DFT results

Formula & Space group & Case & Method & Remark & Result & measured \\
\hline
InGa3Se4 & P3m1 & +1% biaxial strain in the (0001) plane & PBE+D3(BJ) & - & cell volume per atom 25.9 Å3/atom & - \\
ScFeGe & P$\bar{6}$2m, no. 189 & (10$\bar{1}$0) in-plane biaxial strain of +1% & MS2 & - & magnetic moment per atom 0.75 μ_B/atom & - \\
Pb$_{3}$S$_{2}$Se & P$\bar{3}$m1, no. 164 & +1.5% uniaxial deformation along [11$\bar{2}$0] & r2SCAN meta-GGA & - & computed bandgap 0.46 eV & - \\
InGaNSb & P3m1 & - & PET-OMat-S (machine-learned potential) & - & cell volume per atom 22.4 Å3/atom & - \\
cubic BaZrO$_{3}$ & - & (001) in-plane biaxial strain of -0.75% & DFT (PBE) & - & strain energy 1.940 meV per atom; mean in-plane stress (negative in compression) -2.543 GPa & - \\
BiSbTe$_{3}$ & R3m, no. 160 & (0001) in-plane biaxial strain of -1.5% & r2SCAN+rVV10+SOC & doubtful: the gap is so narrow that the bands may be crossed or inverted & computed bandgap 0.02 eV & - \\
W & Im$\bar{3}$m, no. 229 & (001) in-plane biaxial strain of -2% & SCAN & - & average DOS within approximately ±0.2 eV of the Fermi level 0.420 states/eV per atom; average Fermi velocity 8.963 10⁵ m/s & - \\
PdPtSi$_{2}$ & P2$_{1}$/m, no. 11 & - & DFT-LDA & doubtful: it includes the strain energy of another functional's geometry & formation energy from the elements -0.66 eV atom⁻¹ & - \\
SrRuO$_{3}$ & I4/mcm, no. 140 & - & AM05 & - & average DOS within approximately ±0.2 eV of the Fermi level 0.675 states/eV per atom; spin polarization ratio near the Fermi energy -13.84 %; largest atomic spin magnetic moment 0.866 μ_B & SrRuO3 (perovskite, Pnma): ordered moment = 1.4 μB (for Ru, neutron diffraction) \\
InGaS$_{2}$ & P$\bar{6}$m2, no. 187 & - & MACE-MPA-0+D3(BJ) (machine-learned potential) & - & bulk elastic modulus 24 GPa & - \\
wurtzite InAs & - & (0001) in-plane biaxial strain of +1% & DFT (PBEsol) & without LO-TO splitting & highest-frequency Γ mode without LO–TO splitting 207 1/cm & InAs (P63mc): highest zone-centre phonon = 217.2 cm⁻¹ (nanostructure, 78 K, Raman scattering) \\
InAlN$_{2}$ & P3m1, no. 156 & - & DFT (PBEsol) & without LO-TO splitting & highest-frequency Γ mode without LO–TO splitting 707 1/cm & - \\
AuZr$_{2}$ & I4/mmm, no. 139 & - & DFT (PBE) & - & cell volume per atom 21.3 Å3/atom & volume = 20.52 Å³/atom (diffraction) \\
Ge$_{3}$Si$_{7}$ & R3m, no. 160 & - & Tersoff (force field) & without LO-TO splitting & highest-frequency Γ mode without LO–TO splitting 524 1/cm & Ge3Si7 (alloy, Fd-3m): highest zone-centre phonon = 499 cm⁻¹ (film, Raman) \\
YInGaN$_{3}$ & C2/m, no. 12 & - & DFT (PBEsol) & - & cell volume per atom 12.3 Å3/atom & - \\
ScVZn$_{2}$ & P4/mmm, no. 123 & treated as non-magnetic & DFT (PBEsol) & - & average DOS within approximately ±0.4 eV of the Fermi level 0.932 states/eV per atom; energy relative to the ferromagnetically initialized configuration 13.80 meV per V atom & - \\
HfSi2O6 & C222 & +3.6% shear strain between [100] and [010] & DFT (PBE) & - & strain energy 1.890 meV per atom; tangential stress 1.000 GPa & - \\
NbTeSe & - & 2D sheet & r2SCAN meta-GGA & - & average DOS within approximately ±0.2 eV of the Fermi level 0.937 states/eV per atom & - \\
cubic Bi$_{2}$Sn$_{2}$O$_{7}$ & - & external pressure of 4.5 GPa & HSE06@PBE & - & computed direct gap E$_{g}$,dir 4.162 eV & - \\
PtPdTi$_{2}$Ge$_{4}$ & Pm, no. 6 & - & DFT (PBE) & - & cell volume per atom 17.0 Å3/atom & - \\
LiRh & P-6m2 & -2% biaxial strain in the (0001) plane & r2SCAN meta-GGA & - & cell volume per atom 12.6 Å3/atom & - \\
NaNbS$_{2}$ & P6$_{3}$/mmc, no. 194 & in the NaNbSe$_{2}$ lattice & DFT (PBE) & - & bulk elastic modulus 38 GPa & - \\
BaMn2Bi2 & I4/mmm & +2.4% biaxial strain in the (100) plane & DFT (PBE) & - & largest atomic spin magnetic moment 3.787 μ_B & unstrained BaMn2Bi2 (ThCr2Si2-type, I4/mmm): ordered moment = 3.83 μB (single crystal, for Mn, 4 K, single-crystal neutron diffraction) \\
PbF$_{2}$ & Fm$\bar{3}$m, no. 225 & orthorhombic Aea2 starting geometry & r2SCAN meta-GGA & doubtful: it includes the strain energy of another functional's geometry & formation energy from the elements -2.59 eV atom⁻¹ & formation enthalpy = -675.99 kJ/mol (β, 298.15 K) \\
ReMoO$_{6}$ & P4/mmm, no. 123 & - & r2SCAN meta-GGA & - & cell volume per atom 13.4 Å3/atom & - \\
PbVS$_{3}$ & P6$_{3}$/mmc, no. 194 & - & MACE-MPA-0 (machine-learned potential) & - & lowest zone-center optical phonon frequency (negative if imaginary) -110.1 1/cm & - \\
Li$_{4}$TaCo$_{3}$O$_{8}$ & R$\bar{3}$m, no. 166 & -4.5% uniaxial deformation along [0001] & DFT (PBEsol) & - & largest atomic spin magnetic moment 2.680 μ_B; stress along the uniaxial loading direction (positive for tension) -9.068 GPa & - \\
HfZrN & Cmmm, no. 65 & - & DFT (PBE) & - & largest Zr–ligand distance in the first coordination shell 2.274 Å & - \\
MgCu4Sn-type MgGdNi$_{4}$ & - & - & DFT (PBEsol) & - & magnetic moment per atom 1.13 μ_B/atom & - \\
Hg5Se2Te3 & Cm & - & DFT (PBEsol) & - & cell volume per atom 32.3 Å3/atom & - \\
InGaTe$_{2}$ & P4/mmm, no. 123 & - & DFT (PBEsol) & - & cell volume per atom 27.0 Å3/atom & - \\
Fe9Pt2Ge & Cmmm & -1% uniaxial strain along [100] & DFT (PBE) & - & a 5.164 Å; unit-cell edge length b 15.71 Å; c-axis lattice parameter 3.735 Å; volumetric mass density 10.58 g/cc; average distance from each atom to its closest neighbor 2.563 Å; minimum first-shell coordination distance d$_{min}$ of Pt 2.582 Å & - \\